DFT results

Task: estimate the HSE12s result for Ta7NbN8 (P-6m2).
Answer: volume 10.4 Å³ per atom

Q: What does MACE-MPA-0 (machine-learned potential) give for Nb6AlSi2C3 (Cmcm)?
A: The volume is 14.2 Å³ per atom.

Q: What does PET-MAD-S 1.6 (machine-learned potential) give for Ir4InSe8 (F-43m)?
A: The volume is 23.4 Å³ per atom.

Experimentally, TiIr3 (Pm-3m) has a volume of 14.21 Å³/atom (diffraction).
Q: What does DFT-PBEsol give for L12 TiIr3 (Pm-3m)?
A: The volume is 14.1 Å³ per atom.